When wurtzite aluminum nitride in P6_3mc, hexagonal is calculated with PBEsol, the B0 is 202 GPa. Experiment gives it a bulk modulus of 201 GPa.
We ran PET-OMAD-S (machine-learned potential) on TaSiC2 in P3m1, trigonal and found that its B0 is 200 GPa.
When TaW3 in Cmmm is calculated with PET-OMAD-S (machine-learned potential), the B0 is 262 GPa.
When Ru4AlSi3 in Im-3m, cubic is calculated with PBEsol, the B0 is 266 GPa.
When CdPtF6 in R-3 is calculated with PBEsol, the B0 is 30 GPa.
When Rb3KCl4 in Pm-3m, cubic is calculated with PBEsol, the B0 is 17 GPa. Experimentally, K0.25Rb0.75Cl (alloy, rock salt, Fm-3m) has a bulk modulus of 16.49 GPa (single crystal, 300 K, adiabatic, resonance).
We ran PBEsol on B1 strontium oxide and found that its B0 is 94 GPa. In the lab, it shows a bulk modulus of 86.7 GPa (rocksalt).
We ran PBEsol on RbBr (rubidium bromide) in Fm-3m, cubic (using the RbI cell parameters) and found that its B0 is 4 GPa. As measured, unstrained RbBr (NaCl structure, Fm-3m) has a bulk modulus of 13 GPa (298 K, adiabatic).
We ran PBE+D3(BJ) on 2H-tin disulfide (biaxial ε∥ = -0.5%, (0001) plane) and found that its B0 is 37 GPa. As measured, SnS2 (berndtite, P-3m1) has a bulk modulus of 29 GPa (single crystal, isothermal, linear P-V fit to 5 GPa, static compression).
We ran PET-OMat-S+D3(BJ) (machine-learned potential) on B2NP in Cm and found that its B0 is 184 GPa.
When GeC7 in P-43m, cubic is calculated with PBEsol, the B0 is 336 GPa.
When ZrVN in P4/nmm is calculated with PBEsol, the B0 is 233 GPa.
When rock-salt titanium carbide is calculated with PBEsol, the B0 is 269 GPa. Experiment gives it a bulk modulus of 240 GPa.
When cubic nickel diarsenide is calculated with PBEsol, the B0 is 134 GPa.
When B2 RuAl in Pm-3m is calculated with PBEsol, the B0 is 221 GPa. In the lab, it shows a bulk modulus of 208 GPa.
We ran MACE-MPA-0 (machine-learned potential) on Zr2RuC in P63/mmc and found that its B0 is 148 GPa.
When HfTiC2 in P4/nmm, tetragonal is calculated with PBEsol, the B0 is 251 GPa.
When rock-salt potassium chloride (at 2 gigapascals) is calculated with PBEsol, the B0 is 28 GPa. Experiment gives KCl (Fm-3m) at ambient pressure a bulk modulus of 17.5 GPa (295 K).
When ZnHgSe2 in P3m1, trigonal is calculated with PBE+D3(BJ), the B0 is 53 GPa.
When Ca2Pb (dicalcium plumbide) in Fm-3m, cubic is calculated with PBEsol, the B0 is 31 GPa.
We ran PET-OMAD-S (machine-learned potential) on Au2Bi in Fd-3m (at 2 GPa) and found that its B0 is 130 GPa.
We ran PET-OMAD-S (machine-learned potential) on alpha-potassium bifluoride and found that its B0 is 28 GPa. When KHF2 (I4/mcm) is measured, the bulk modulus is 25.1 GPa (powder).
We ran PBEsol on CaMg7Ge4 in P-43m, cubic and found that its B0 is 50 GPa.
When Sc2BiSb in P4/mmm, tetragonal is calculated with PET-OMAD-S (machine-learned potential), the B0 is 68 GPa.